DFT results

[r2SCAN] LaAlGe (space group P6/mmm): electron-phonon resistivity at 300 K = 54.5 uOhm cm; vs observed: LaAlGe (body-centred tetragonal, LaPtSi type, I41md): resistivity 68 μΩ cm (single crystal, 300 K)
[HSE06] Al2GaAs3 (space group C2221): calculated minimum vertical band gap = 2.085 eV
[r2SCAN] Sc2N (space group P63mc), +3.6% (11-20) biaxial strain, out-of-plane dimension fixed (remark: without LO-TO splitting): highest optical phonon frequency at Γ = 439 cm⁻¹
[AM05] Li5H4F (space group R-3m): calculated minimum vertical band gap = 3.455 eV
[r2SCAN+SOC] HfTiRh6 (space group P4/mmm): calculated E_gap = 0.00 eV
[HSE06] GaAg2BaS4 (space group I-42m): calculated E_gap = 0.00 eV
[PBEsol] AuMgO2 (space group C2/m): lowest zone-center optical phonon frequency (negative if imaginary) = -104.1 cm⁻¹
[r2SCAN] TlPS2TeSe (space group P1): ΔHf = -0.18 eV atom⁻¹